Computed values

| Crystal | Symmetry | System | Method | Remark | Result | expt. |
|---|---|---|---|---|---|---|
| PdPb2 | I4/mcm | Pd-site Cu (CuPd), 1 in 8 | GGA-PBE | - | density of electronic states g(E) within roughly 0.4 eV on either side of the Fermi level 0.465 states/eV per atom | - |
| TaIrSi2(010) surface | Pmn2_1 | 11.2 Å film | revPBE | - | density of electronic states g(E) within roughly 0.2 eV on either side of the Fermi level 0.627 states/eV per atom | - |
| WMoS4 | - | sheet | HSE | - | ionization potential (IP) 6.38 eV | - |
| MgScSe2I | I-4m2 | Ti substituting for Sc, 1 in 5 | r²SCAN | - | lattice parameter along the a axis 4.308 Å; c 15.84 Å; average bond length at the dopant site (4 nearest neighbors) 2.487 Å; volume change per atom -0.905 % | - |
| PtZnSn2 | P-3m1 | (10-10) surface, 7.6 Å film | GGA-PBE | - | density of electronic states g(E) within roughly 0.2 eV on either side of the Fermi level 0.612 states/eV per atom | - |
| ZrO2 | Ccce | under +1.5% of biaxial strain in the (110) plane | optB86b-vdW | - | calculated widest band gap in the vicinity of the Fermi level 4.005 eV; calculated ε(lowest unoccupied) − ε(highest occupied) 4.005 eV | unstrained ZrO2 (phase not stated): band gap 5.8 eV |
| Cd2P3Cl | C2/c | - | GGA-PBEsol | - | density ρ 4.453 g/cm3; mean nearest-neighbour (NN) spacing 2.379 Å; lattice parameter along the a axis 7.964 Å; b 8.971 Å; c 7.511 Å; interaxial angle β in the conventional cell 101.0 degrees | a = 7.969, b = 8.984, c = 7.554 Å (on the paper's own axes) |
| delafossite PtCoO2 | - | O-site N (NO), 25% N | RPBE | doubtful | density of electronic states g(E) within roughly 0.4 eV on either side of the Fermi level 0.562 states/eV per atom; DOS spin polarization near EF -33.71 % | - |
| PbS | - | 2D sheet | RPBE | - | ionization potential (IP) 3.92 eV | - |
| LiPbN | P42/mmc | - | vdW-DF-C09 | - | calculated energy band gap 0.00 eV | - |
| TiMoSi2 | Pmn2_1 | - | SevenNet-l3i5 (machine-learned potential) | - | B0 170 GPa | - |
| Ta2TiC3(001) surface | Immm | 14.0 Å film | GGA-PBEsol | - | WF 4.12 eV | - |
| CoAg2Cu | P4mm | (110) surface, 3.8 Å film | GGA-PBE | doubtful: it includes the strain energy of another functional's geometry | surface energy γ 1.23 J m⁻² | - |
| ordered Li2S0.5Se0.5(11-20) surface | R-3m | 4.2 Å film | LDA | doubtful: it includes the strain energy of another functional's geometry | surface energy γ 0.52 J m⁻² | - |
| B5P3As2 | Imm2 | S substituting for P (site 2 of 2), 6.67% S | r²SCAN | - | lattice parameter along the a axis 3.284 Å; b 16.38 Å; c 4.620 Å; average bond length at the dopant site (4 nearest neighbors) 2.019 Å; volume change per atom -0.034 % | - |
| Na2PdH4 | I4/mmm | - | PET-MAD-S 1.6 (machine-learned potential) | - | cell volume per atom 13.0 Å³ per atom | - |
| SrFe2As2(101) surface | I4/mmm | 7.5 Å film | LDA | - | WF 4.00 eV | - |
| ordered AlP0.5As0.5 | R3m | - | GFN1-xTB (tight binding) | - | cell volume per atom 21.4 Å³ per atom | - |
| LuNi2B2C(100) surface | I4/mmm | 5.1 Å film | GGA-PBE | doubtful: it includes the strain energy of another functional's geometry | surface energy γ 2.46 J m⁻² | - |
| SnSi5C6(10-10) surface | P31m | 9.5 Å film | GGA-PBE | - | calculated energy band gap 1.72 eV | - |
| ZnInAlO4 | Imma | In-site Cd (CdIn), 1 in 4 | r²SCAN | - | lattice parameter along the a axis 5.919 Å; b 6.108 Å; c 8.588 Å; average bond length at the dopant site (6 nearest neighbors) 2.193 Å; volume change per atom 0.267 % | - |
| ordered InP0.4As0.6(11-20) surface | R3m | 6.5 Å film | GGA-PBE | - | mean nearest-neighbour (NN) spacing 2.606 Å; slab thickness between the outermost nuclei 4.905 Å; minimum interatomic distance 2.543 Å | - |
| W2PN3 | Cm | - | PET-OMat-S (machine-learned potential) | - | S-wave velocity of the polycrystalline material 3.743 km s⁻¹; Debye temperature ΘD from the average sound velocity 554.2 K | - |
| LiBC5 | Amm2 | neutral C vacancy (site 1 of 3), 28-atom cell | GGA-PBE | - | mean outward NN displacement Δr around the defect 0.083 Å; maximum host-atom displacement 0.169 Å | - |